C6H12N3OP (R3m): calculated and measured properties

Lattice constant a
- calculated, HSE06+D3: 9.262 Å
- lab: 9.28 Å (diffraction)

Volume
- calculated, r²SCAN+D3(BJ): 7.714 Å³/atom
- calculated, r²SCAN+D4: 7.8 Å³/atom
- calculated, PET-OMat-S+D3(BJ) (machine-learned potential): 7.592 Å³/atom
- calculated, r²SCAN+rVV10: 7.67 Å³/atom
- calculated, rVV10: 7.793 Å³/atom
- calculated, HSE06+D3: 7.855 Å³/atom
- calculated, MACE-MPA-0+D3(BJ) (machine-learned potential): 9.139 Å³/atom
- lab: 7.89 Å³/atom (diffraction)

Lattice constant c
- calculated, HSE06+D3: 7.293 Å
- lab: 7.301 Å (diffraction)